Q: What does LDA give for Al1 As2 Ga2 Sb1 in #8 (biaxially strained by -2% in the (001) plane)?
A: The hole mass (harmonic mean over directions) is 0.117 m_e, the energy relative to the unstrained cell is 7.845 meV/atom and the mean in-plane stress, positive in tension is -2.668 GPa.

Task: estimate the HSE06@PBE result for Cd4SSeTe2 in P3m1 (+1.5% biaxial strain in the (0001) plane).
Answer: computed smallest direct gap 0.883 eV

Task: estimate the PBE result for Cd1 S3 Zn2 in #36.
Answer: computed band gap 1.66 eV

In experiments on RbCl (Fm-3m), the highest zone-centre phonon is 118 cm⁻¹ (film, far-infrared transmission).
Task: estimate the PBE result for B2 rubidium chloride (biaxially strained by +1% in the (111) plane) (remark: without LO-TO splitting).
Answer: top optical phonon 90 cm-1

Q: What does r2SCAN+rVV10 give for Al1 B3 N2 Sb2 in #25?
A: The volume is 16.6 Å³/atom.

Task: estimate the rigid-ion Morse (force field) result for ZnNiTi2O6 in R3.
Answer: elastic constant C44 53.89 GPa, Poisson's ratio (Hill average) 0.301, longitudinal speed of sound in a polycrystal 7.376 km/s, transverse speed of sound in a polycrystal 3.938 km/s and elastic Debye temperature 600.4 K

Experiment gives Cr2S3 (R-3) an ordered moment of 1.36 μB (β, for Cr, 4.2 K, Cr II site).
Q: What does LDA give for chromic sulfide in #148?
A: The largest spin moment on one atom is 2.043 μB.

Task: estimate the PBE result for O6 Pb2 Ru1 Ta1 in #225 (biaxially strained by -2% in the (111) plane).
Answer: lattice constant a 8.030 Å, density 10.18 g/cm³, mean distance to the nearest neighbour 2.156 Å, shortest distance from Pb to its first shell of neighbours 2.795 Å, longest distance from Pb to its first shell of neighbours 2.923 Å and strain normal to the (111) plane 2.513 %

Task: estimate the LDA result for ZrMoS8 in P422.
Answer: density of states within about 0.2 eV of the Fermi level 0.320 states/eV per atom

Experiment gives ScAlO3 (Pnma) a volume of 9.30 Å³/atom (293 K, diffraction).
Task: estimate the PBEsol result for scandium orthoaluminate in #8.
Answer: volume 11.1 Å³/atom

Task: estimate the Tersoff (force field) result for wurtzite SiGe (biaxially strained by +1.2% in the (11-20) plane).
Answer: lowest optical phonon at the zone centre (negative if imaginary) 126.6 cm⁻¹

Q: What does PBEsol give for Al1 C1 Hf1 Ta1 in #164 (ordered, space group P-3m1, 17% unlike pairs)?
A: The density of states within about 0.4 eV of the Fermi level is 0.303 states/eV per atom.